DFT results

r2SCAN+D3(BJ) run on InGa3Se4 (space group Cm), -1.6% biaxial strain in the (100) plane finished: volume = 25.2 A^3/atom
PET-OMAD-S (machine-learned potential) run on Nb₃Au (space group Pm3̄n), -3% strain applied along the [111] axis finished: volume = 17.2 A^3/atom; vs experiment: unstrained Nb3Au (Pm-3n): volume 17.66 Å³/atom (diffraction)
MS2 run on Nb₆BiSb (space group Pm3̄), shear strain of +4.5% between the [001] and [110] directions finished: electronic density of states near the Fermi level (within about 0.2 eV) = 0.448 states/eV per atom
DFT-LDA run on Li₄MoFe₃P₄ (space group Amm2), (100) in-plane biaxial strain of -3% finished: electronic density of states near the Fermi level (within about 0.4 eV) = 0.607 states/eV per atom, spin polarisation in the vicinity of the Fermi level = -22.18 %, largest on-site spin moment = 0.875 μ_B
GGA-PBEsol run on SrTiO₃ (space group P4mm) finished: ΔE relative to R3m = 0.09 meV atom⁻¹
r2SCAN+rVV10 run on PbGa₄ (space group P4/nbm) (remark: doubtful: it includes the strain energy of another functional's geometry) finished: ΔH_f = 0.14 eV per atom
GGA-PBE run on PdAuSn₈ (space group C222), (001) in-plane biaxial strain of +0.75% finished: volume = 25.6 A^3/atom
MACE-MPA-0 (machine-learned potential) run on NaMgPO3 (space group Cmcm) (remark: without LO-TO splitting) finished: highest phonon wavenumber at q = 0 (without LO–TO splitting) = 794 cm^-1
TASK run on LaYAl₂O₆ (space group R32), +2% strain applied along the [0001] axis finished: calculated band gap E_g = 5.77 eV
DFT-LDA run on h-BN (space group P6₃/mmc), -0.75% strain applied along the [0001] axis (remark: doubtful) finished: hole effective mass m_h* harmonically averaged over directions = 0.911 mₑ
PET-OMat-S (machine-learned potential) run on Cd₃HgSTe₃ (space group Pmm2) finished: bulk modulus K = 37 GPa
LAK run on Hf₃ZrNb₂N₆ (space group P3m1) (remark: doubtful: it includes the strain energy of another functional's geometry) finished: ΔH_f = -1.51 eV per atom
GGA-PBEsol run on Hg₂Zn₅S₆Te (space group R3m), (0001) in-plane biaxial strain of +1% finished: a = 3.987 Å, lattice constant c = 68.10 Å, crystallographic density D_x = 5.569 g/cm^3, average nearest-neighbour interatomic distance = 2.383 Å, minimum first-shell distance around Zn = 2.290 Å, maximum distance from Zn to its first-shell neighbors = 2.624 Å
PET-OMat-S (machine-learned potential) run on Li2VNbO6 (space group R3) finished: lowest optical phonon frequency at Γ (imaginary shown as negative) = 146.1 cm^-1
PBE+D3(BJ) run on ordered Cd₀.₅Hg₀.₅Cl₂ (space group C2/m) finished: Hg-site bond length averaged over the 6 nearest neighbours = 2.700 Å
GGA-PBE run on Ca3GeS (space group Pm-3m) finished: bulk modulus K = 39 GPa
PET-OMat-S (machine-learned potential) run on alpha-LiAlO₂ (space group R3̄m), +1% strain applied along the [0001] axis (remark: without LO-TO splitting) finished: highest phonon wavenumber at q = 0 (without LO–TO splitting) = 698 cm^-1
PET-OMat-S (machine-learned potential) run on PdCo₅ (space group P6̄m2) finished: ΔH_f = 0.05 eV per atom
WC run on Cs2TaNbO6 (space group Pmm2) (remark: doubtful: it includes the strain energy of another functional's geometry) finished: ΔH_f = -2.74 eV per atom
SevenNet-l3i5 (machine-learned potential) run on LiAgB₂C₂ (space group P3̄m1) (remark: doubtful: it relaxed to a cell whose proportions differ from the given one's by over 8%) finished: ΔH_f = -0.10 eV per atom
GGA-PBE run on VPtSe₄ (space group P2/m) finished: electronic density of states near the Fermi level (within about 0.2 eV) = 0.497 states/eV per atom, spin polarisation in the vicinity of the Fermi level = 59.89 %, largest on-site spin moment = 1.283 μ_B
PBEsol+SOC run on ScSbTe₃, freestanding sheet finished: electron effective mass = 0.79 mₑ
AM05 run on CaSnPb₂ (space group P4/mmm) finished: ΔH_f = -0.39 eV per atom
PBE+D3 run on Na₆CdCl₈ (space group Fm3̄m) finished: ΔH_f = -1.94 eV per atom